Calculated properties

| Compound | Symmetry | Case | Functional | Theoretical bandgap [eV] | lab value |
|---|---|---|---|---|---|
| MgCdHg2S4 | Pmm2 | on the lattice of MgCdHg2Se4 | HSE06@PBE | 1.3 | - |
| chalcopyrite CuInSe2 | - | (001) in-plane biaxial strain of +2% | WC | 0.0 | unstrained CuInSe2 (chalcopyrite, I-42d): band gap 1.04 eV (single crystal, 300 K, spectroscopic ellipsometry) |